First-principles data

Within HSEsol+SOC, SrPt3Tl2 (P6/mmm, hexagonal) is found to have a DOS within ~0.2 eV of EF of 0.268 states/eV per atom.

Y2Pt3NiAl2 (P3m1) was studied in LDA, where its DOS within ~0.2 eV of EF equals 0.531 states/eV per atom.

Within r2SCAN, TiPtSi (P63mc, hexagonal) (at the lattice parameters of TiCoSi) is found to have a DOS within ~0.2 eV of EF of 0.315 states/eV per atom, a Drude ħω_p (rms average over x, y and z) of 2.892 eV, a basal-plane Drude plasma energy ħω_p of 3.083 eV, a Drude plasma energy ħω_p along the c axis of 2.466 eV, an orientation-averaged ρλ product of 23.21 10⁻¹⁶ Ω m² and an in-plane ρ0 × λ (⊥ c) of 24.17 10⁻¹⁶ Ω m².

Within OFR2, PtPdNi2Si2 (P4mm, tetragonal) (uniaxial [001] strain of +1.6%, laterally clamped) is found to have a DOS within ~0.2 eV of EF of 0.170 states/eV per atom, a strain energy of 3.494 meV atom⁻¹ and a tension-positive uniaxial stress of 5.739 GPa.

PtNiCu6 (P4/mmm, tetragonal) was studied in WC, where its DOS within ~0.2 eV of EF equals 0.538 states/eV per atom.

Within PBEsol, rock-salt indium monotelluride (shear strain of +3% between the [001] and [110] directions) is found to have a DOS within ~0.2 eV of EF of 0.462 states/eV per atom, an avg. Fermi velocity vF of 10.05 10⁵ m/s, a strain energy of 1.212 meV atom⁻¹ and a shear component of the stress tensor of 0.436 GPa.

VW3 (Fm-3m, cubic) was studied in HSEsol+SOC, where its DOS within ~0.2 eV of EF equals 0.270 states/eV per atom and its avg. Fermi velocity vF equals 8.498 10⁵ m/s.

MnFeB2 (Amm2, orthorhombic) (under biaxial strain of +1.5% in the (001) plane) was studied in AM05, where its DOS within ~0.2 eV of EF equals 0.574 states/eV per atom, its avg. Fermi velocity vF equals 2.825 10⁵ m/s, its spin polarization near EF equals -37.12 %, its highest spin moment of any atom equals 1.657 Bohr magnetons, its strain energy equals 6.024 meV atom⁻¹ and its avg. in-plane stress (+ = tension) equals 8.060 GPa.

In the lab, unstrained Fe3Si (DO3 ordered, Fm-3m) shows an ordered moment of 1.35 μB (for Fe, polarized neutron diffraction). Within r2SCAN, D03 triiron silicide (-3.6% axial strain in the [110] direction) is found to have a DOS within ~0.2 eV of EF of 0.672 states/eV per atom, an avg. Fermi velocity vF of 4.092 10⁵ m/s, a spin polarization near EF of -40.15 %, a highest spin moment of any atom of 2.662 Bohr magnetons, a strain energy of 1.534 meV atom⁻¹ and a tension-positive uniaxial stress of -1.433 GPa.

Within GFN1-xTB (tight binding), Si3C (C2/m, monoclinic) (under biaxial strain of -1.5% in the (001) plane) is found to have a DOS within ~0.2 eV of EF of 0.323 states/eV per atom, a strain energy of 3.974 meV atom⁻¹ and an avg. in-plane stress (+ = tension) of -2.571 GPa.

Within LDA, AuNiSb (F-43m) is found to have a DOS within ~0.2 eV of EF of 0.508 states/eV per atom and an avg. Fermi velocity vF of 7.723 10⁵ m/s.

HfW5Ga2 (P-4m2, tetragonal) was studied in HSE12s (remark: doubtful), where its DOS within ~0.2 eV of EF equals 0.277 states/eV per atom.